DFT results

BaGdFe2O5 (Pmma, orthorhombic) was studied in DFT-HSE06, where its computed minimum direct band gap equals 1.95 eV.

TlAgIrF6 (C2) was studied in DFT-HSE06, where its computed minimum direct band gap equals 2.04 eV.

Cd3MnSe4 (P-43m, cubic) was studied in r²SCAN+rVV10, where its computed minimum direct band gap equals 1.23 eV.

C13H20N2O5 (C2/c) was studied in r²SCAN+rVV10, where its computed minimum direct band gap equals 3.33 eV.

Within DFT-HSE06, PbZr(PO4)2 (C2/m, monoclinic) is found to have a computed minimum direct band gap of 5.88 eV, a computed band gap with SOC of 5.29 eV and a computed direct band gap with SOC of 5.35 eV.

Tl2Fe(SO4)2·6H2O Tutton salt was studied in DFT-HSE06, where its computed minimum direct band gap equals 3.88 eV and its computed band gap with SOC equals 3.58 eV.

Within r²SCAN+rVV10, C20H34N4O8Pd (P-1, triclinic) is found to have a computed minimum direct band gap of 2.51 eV.

When Ag2S (P21/c) is measured, the band gap is 1.0 eV (diffuse reflectance spectroscopy). When Ag2S (low-temperature monoclinic, P21/c) is measured, the band gap is 1.0 eV (298 K). Ag2S (P4/nmm, tetragonal) was studied in DFT-HSE06, where its computed minimum direct band gap equals 2.33 eV and its computed band gap with SOC equals 1.10 eV.

C11H13N5 (P-1, triclinic) was studied in DFT-HSE06, where its computed minimum direct band gap equals 5.26 eV and its computed band gap with SOC equals 5.24 eV.

In2Sn3F8 (C2/c, monoclinic) was studied in DFT-HSE06, where its computed minimum direct band gap equals 3.54 eV, its computed band gap with SOC equals 3.41 eV and its computed direct band gap with SOC equals 3.53 eV.

SrBeAsH (P3m1, trigonal) was studied in DFT-HSE06, where its computed minimum direct band gap equals 3.05 eV and its computed band gap with SOC equals 2.13 eV.

Within r²SCAN+U, YbNi2F8 (C2, monoclinic) is found to have a computed minimum direct band gap of 0.57 eV and a computed band gap with SOC of 0.23 eV.

Within DFT-HSE06, KCrP2Se3S4 (C2, monoclinic) is found to have a computed minimum direct band gap of 2.72 eV.

LiScS2 (R-3m, rhombohedral) was studied in DFT-HSE06, where its computed minimum direct band gap equals 3.64 eV and its computed band gap with SOC equals 2.49 eV.

Ag2B4O7 (P-1, triclinic) was studied in DFT-r2SCAN, where its computed minimum direct band gap equals 2.64 eV.

Within DFT-HSE06, Li2SrSiO4 (P3121, trigonal) is found to have a computed minimum direct band gap of 6.68 eV and a computed band gap with SOC of 6.47 eV.

Na2YbWO4(PO4) (Ibca, orthorhombic) was studied in DFT-HSE06, where its computed minimum direct band gap equals 5.00 eV.

RbLiPuO3 (P21/m, monoclinic) was studied in r²SCAN+U, where its computed minimum direct band gap equals 1.53 eV and its computed band gap with SOC equals 1.32 eV.

Within r²SCAN+rVV10, Ho2GeI2 (R-3m, rhombohedral) (remark: 4f levels left out) is found to have a computed minimum direct band gap of 0.72 eV, a computed band gap with SOC of 0.20 eV and a computed direct band gap with SOC of 0.70 eV.

Within DFT-HSE06, CsKLiI3 (Cmcm, orthorhombic) is found to have a computed minimum direct band gap of 4.98 eV, a computed band gap with SOC of 4.66 eV and a computed direct band gap with SOC of 4.66 eV.

In experiments on BN (P63/mmc), the band gap is 6.4 eV (hexagonal, approximate). In experiments on BN (hexagonal (layered), P63/mmc), the smallest direct gap is 6.42 eV (film, 300 K, photocurrent excitation spectroscopy). BN (P63/mmc, hexagonal) was studied in DFT-HSE06, where its computed minimum direct band gap equals 5.42 eV and its computed band gap with SOC equals 4.76 eV.

Cs2NaPu3O12 (R-3m) was studied in DFT-HSE06, where its computed minimum direct band gap equals 2.54 eV.

Cs2GeI2Cl4 (I4/mmm, tetragonal) was studied in DFT-HSE06, where its computed minimum direct band gap equals 1.62 eV, its computed band gap with SOC equals 1.37 eV and its computed direct band gap with SOC equals 1.37 eV.

Rb3TiBr7 (Cm, monoclinic) was studied in DFT-HSE06, where its computed minimum direct band gap equals 2.62 eV and its computed band gap with SOC equals 2.51 eV.